Computed values

CuCrS2 in R3m, #160 / r²SCAN / E_f -0.77 eV per atom
MnCoPtNi in Imma, #74 / PBEsol / E_f -0.09 eV per atom
BiBr3 in C2/m, #12 / r2SCAN+D3(BJ) (remark: doubtful: it includes the strain energy of another functional's geometry) / E_f -1.04 eV per atom; vs experiment: BiBr3 (P21/c): formation enthalpy -276.1 kJ/mol (298 K)
SnGeS2Te2, two-dimensional crystal / PET-MAD-S 1.6 (machine-learned potential) / E_f -0.14 eV per atom
In2Al2BAs5 in Cm, #8 / PBEsol+D3(BJ) (remark: doubtful: it includes the strain energy of another functional's geometry) / E_f -0.09 eV per atom
Ti2TaVGe4Si4 in C222, #21 / PBEsol / E_f -0.48 eV per atom
chalcopyrite CuGaSe2 / rSCAN (remark: doubtful: it includes the strain energy of another functional's geometry) / E_f -0.57 eV per atom; vs experiment: formation enthalpy -316.6 kJ/mol
Mn2P2As3Cl3 in P31m, #157 / PET-OMat-S (machine-learned potential) (remark: doubtful: it includes the strain energy of another functional's geometry) / E_f -0.34 eV per atom
Ni2GeSi in Pmn2_1, #31 / SevenNet-0 (machine-learned potential) / E_f -0.40 eV per atom
YAl5N6 in C2/m / MACE-MPA-0 (machine-learned potential) / E_f -1.19 eV per atom
Bi3Se4 in R-3m, #166, two-dimensional crystal, 1L / PET-MAD-S 1.6 (machine-learned potential) (remark: doubtful: it includes the strain energy of another functional's geometry) / E_f -0.33 eV per atom
D024 ThPd3 / rSCAN (remark: doubtful: it includes the strain energy of another functional's geometry) / E_f -0.96 eV per atom; vs experiment: formation enthalpy -344 kJ/mol (give or take 0.033, by high-temperature direct synthesis calorimetry)
In2Ga2MgCdO8 in Cm / revPBE (remark: doubtful: it includes the strain energy of another functional's geometry) / E_f -1.59 eV per atom
BaNbSbO6 in P312 / PBE / E_f -2.33 eV per atom
Al3Ga5As8 in Cm, #8 / LDA / E_f -0.39 eV per atom
Sr4Al3InSn4 in P3m1, #156 / LAK (remark: doubtful: it includes the strain energy of another functional's geometry) / E_f -0.42 eV per atom
ScInO3 in R32 / PBEsol (remark: doubtful: it includes the strain energy of another functional's geometry) / E_f -2.62 eV per atom
Sr2HfSiO6 in Fm-3m / PBEsol / E_f -3.21 eV per atom
TiSiC2 in P3m1, #156 / vdW-DF-C09 (remark: doubtful: it includes the strain energy of another functional's geometry) / E_f -0.18 eV per atom
GeBi2Te4 in R3m, #160, two-dimensional crystal, 1L / r²SCAN (remark: doubtful: it includes the strain energy of another functional's geometry) / E_f -0.16 eV per atom
HfTiN2 in P4/mmm, #123 / PET-OMat-S (machine-learned potential) / E_f -1.78 eV per atom
GeBi2S2Te2 in R3m, #160, two-dimensional crystal, 1L / LDA (remark: doubtful: it includes the strain energy of another functional's geometry) / E_f -0.23 eV per atom
InB2P3 in Imm2, #44 / PBEsol / E_f -0.13 eV per atom
YCuAs2 in P4/nmm, #129 / PET-OMat-S (machine-learned potential) / E_f -0.82 eV per atom
wurtzite HgS in P63mc / PBEsol (remark: doubtful) / E_f -0.17 eV per atom; vs experiment: HgS (P3121): formation enthalpy -58.16 kJ/mol, or -0.3014 eV/atom (298 K, red form)
ZrNiGeSi in Pm, #6 / PBE (remark: doubtful: it includes the strain energy of another functional's geometry) / E_f -0.37 eV per atom
Sc4Zr2TiO12 in R-3, #148 / PBE / E_f -3.34 eV per atom
Sc2InN3 in P2_1/m, #11 / PBE (remark: doubtful: it includes the strain energy of another functional's geometry) / E_f -1.34 eV per atom
Ga4AlP4As in Cm, #8 / PBEsol / E_f -0.41 eV per atom
Mo3S4SeTe in Cm, #8, two-dimensional crystal, 1L / r2SCAN+rVV10 (remark: doubtful: it includes the strain energy of another functional's geometry) / E_f -0.80 eV per atom
ZrVTe8 in P422, #89 / TPSS (remark: doubtful: it includes the strain energy of another functional's geometry) / E_f -0.40 eV per atom
Hf2S2TeSe in P-1, #2 / LDA (remark: doubtful: it includes the strain energy of another functional's geometry) / E_f -1.37 eV per atom